We ran TM on ScYO₂ (space group R3̄m) and found that its computed band gap is 0.00 eV.
We ran DFT-r2SCAN on Cs2CdSnCl6 (space group Fm-3m) and found that its average electron effective mass is 0.32 m₀.
We ran DFT-HSE06 on SrZn₂F₆ (space group P3̄1m) (+2% uniaxial strain along [1-100]) and found that its computed direct gap Eg,dir is 7.312 eV.
We ran DSH on ordered CsMgP₀.₅As₀.₅ (space group P4mm) and found that its computed band gap is 2.24 eV.
When Ba₄BiTeSBr (space group I4̄m2) is calculated with MS1, the formation energy from the elements is -1.82 eV atom⁻¹.
When ordered Mg₀.₅Cd₀.₂₅Zn₀.₂₅O (space group R3m) is calculated with MACE-MPA-0 (machine-learned potential), the elastic stiffness constant C44 is 59.52 GPa, the isotropic Poisson ratio (VRH) is 0.301, the longitudinal sound velocity vl (polycrystalline) is 6.549 km/s, the transverse sound velocity vt of the polycrystalline aggregate is 3.493 km/s and the Debye temperature (elastic) is 526.5 K.
When W₂Co₃Al (space group Cmmm) is calculated with PET-OMat-S (machine-learned potential), the frequency of the lowest Γ-point optical mode (negative values denote imaginary frequencies) is 40.20 cm^-1.
When ordered Sn₀.₂₅Si₁.₂₅Ge₀.₅C (space group P3m1) is calculated with DFT-PBEsol, the atomic volume is 14.1 A^3/atom.
When Ti (space group P6/mmm) (-1.2% uniaxial strain along [1-100]) is calculated with DFT-r2SCAN, the frequency of the lowest Γ-point optical mode (negative values denote imaginary frequencies) is 152.1 cm^-1.
We ran SevenNet-l3i5+D3(BJ) (machine-learned potential) on 2H-WSe2 (space group P63/mmc) and found that its atomic volume is 20.0 A^3/atom. In experiments on it, the volume is 20.15 Å³/atom (diffraction).
When HfZnGa2 (space group C2/m) is calculated with DFT-HSE06, the atomic volume is 16.4 A^3/atom.
When LiZrRuAs (space group F4̄3m) is calculated with DFT (LDA), the formation energy from the elements is -0.65 eV atom⁻¹.
We ran HSE12s on SrBaAgBi (space group F4̄3m) and found that its computed band gap is 0.18 eV.
We ran DFT-r2SCAN on AgBiSe (space group Pnma) and found that its formation energy from the elements is -0.11 eV atom⁻¹.
We ran DFT-r2SCAN on CGeSi₆ (space group Cm) and found that its mean C-site bond distance (CN = 4) is 2.020 Å.
We ran DFT-PBEsol on InGa2Sb3 (space group C2/m) and found that its B0 is 46 GPa.